Computed values

In4Y3LaO12 (#6); SevenNet-0 (machine-learned potential); transverse speed of sound in a polycrystal 2.818 km/s; elastic Debye temperature 393.6 K
BaO (#194), wurtzite input cell; HSE06; theoretical band gap 3.47 eV; vs experiment: BaO (cubic, Fm-3m): band gap = 3.8 eV (300 K)
Al3FeZr2 (#166); PBEsol; lattice constant a 5.234 Å; lattice constant c 12.45 Å; density 5.386 g/cm³; mean distance to the nearest neighbour 2.702 Å; mean distance from Zr to its 16 nearest neighbours 3.073 Å
Hg3Cd3Se5Te (#156), biaxially strained by -0.5% in the (10-10) plane; HISS; theoretical band gap 0.32 eV
NiAs-type AlAs (#194); MS1; volume 18.1 Å³/atom; vs experiment: AlAs (F-43m): volume = 22.67 Å³/atom (diffraction)
CdMgSrAs2O8 (#146); PBEsol; mean electron effective mass 0.34 m_e
HfTiNi6 (P-6m2); PET-OMat-S (machine-learned potential); formation energy -0.48 eV/atom
Mg5S4Te (#119), biaxially strained by +1% in the (001) plane; SG4 (remark: without LO-TO splitting); highest zone-center phonon frequency 372 cm-1
W2TaN3 (#186); PBEsol; volume 12.0 Å³/atom
SbInSe2Te (#8); rVV10; lowest optical phonon at the zone centre (negative if imaginary) 42.10 cm⁻¹
ZnPtIrMg (#216); LDA; volume 13.7 Å³/atom
Rh3InBa2O8 (#160); HSE06; theoretical band gap 2.98 eV
Zn2Mn6CN (#225); PBEsol (remark: doubtful: two programs disagree under PBEsol); volume 10.5 Å³/atom
GaB2N2P (#119); TM; hole mass (harmonic mean over directions) 0.340 m_e
Ga2Al3PBi4 (R3m); TASK; density of states within about 0.2 eV of the Fermi level 0.019 states/eV per atom
SnSi5P8 (Pm); HSEsol+SOC (remark: doubtful: the cells may differ in a second way, such as a distortion that only some of them made, so their differences needn't come from the stated change); theoretical band gap 0.55 eV
Ca2K2IBr5 (#1); PBEsol; volume 36.6 Å³/atom
ZnGaNi2 (#194); HISS; theoretical band gap 0.00 eV
TlFeS2 (C2/m); r2SCAN (remark: not the ground state; doubtful); formation energy -0.35 eV/atom
SnHf3S8 (#164); rVV10; volume 23.1 Å³/atom
PbFrF3 (#161); r2SCAN+SOC; mean electron effective mass 0.75 m_e
NbGaO4 (#216); BLYP; lowest optical phonon at the zone centre (negative if imaginary) 39.75 cm⁻¹
Zn3HgSeTe3 (#156); PET-OMat-S (machine-learned potential) (remark: without LO-TO splitting); highest zone-center phonon frequency 203 cm-1
GaGeO3 (#162), lattice parameters set to GaSiO3 values; r2SCAN; theoretical band gap 4.34 eV
InZnScLu (#139); HISS+SOC; volume 21.7 Å³/atom
HgMgGe2As4 (#82), ε_[001] = -2.4%, uniaxial; PET-OMAD-S (machine-learned potential); volume 24.6 Å³/atom
Zn4Rh2La (#139); MACE-MPA-0 (machine-learned potential); elastic constant C44 26.48 GPa; Poisson's ratio (Hill average) 0.347; longitudinal speed of sound in a polycrystal 4.242 km/s; transverse speed of sound in a polycrystal 2.051 km/s; elastic Debye temperature 266.9 K
SrO3 (#41); HSE06; theoretical band gap 4.52 eV
Al3AuMg3Si2 (#189); r2SCAN; resistivity from phonons at 300 K (in the basal plane) 24.05 μΩ cm; resistivity from phonons at 300 K (along c) 19.34 μΩ cm; electron-phonon coupling constant λ 0.273; electrons' mean free path at 300 K 12.59 nm
BaSrIr2Ge6 (Amm2); r2SCAN; mean distance from Sr to its 17 nearest neighbours 3.420 Å
NaAuF2 (P63/mmc), on the lattice of NaAgF2; r2SCAN; mean distance to the nearest neighbour 2.294 Å; mean distance from the Au site to its 6 nearest neighbours 2.533 Å
HfFe4Si3 (#123); PBEsol; volume 11.3 Å³/atom